DFT results

CuInSTe (Cc) by GGA-PBEsol => volume 25 Å³/atom
SrHfO₃ (strontium hafnium oxide) (P4/mbm) by GGA-PBEsol (remark: doubtful) => volume 13 Å³/atom
TiVS2 (P-31m) by PET-OMat-S (machine-learned potential) => volume 14 Å³/atom
Na₃HoCl₆ (sodium holmium chloride) (P2₁/c) by PET-OMat-S+D3(BJ) (machine-learned potential) => volume 24 Å³/atom [measured: volume = 25.39 Å³/atom (293 K, diffraction)]
MgAlGaO₄ (magnesium aluminum gallium oxide) (Imma) by SG4 => volume 10 Å³/atom
Pb3Zn2Sn3S8 (Cm) by GGA-PBEsol => volume 23 Å³/atom
LiNaPb₂Br₄Cl₂ (P1) by HSE06 => volume 31 Å³/atom
Ag₂CuTaTe₄ (silver copper tantalum telluride) (P-42m) by PET-OMat-S (machine-learned potential) => volume 32 Å³/atom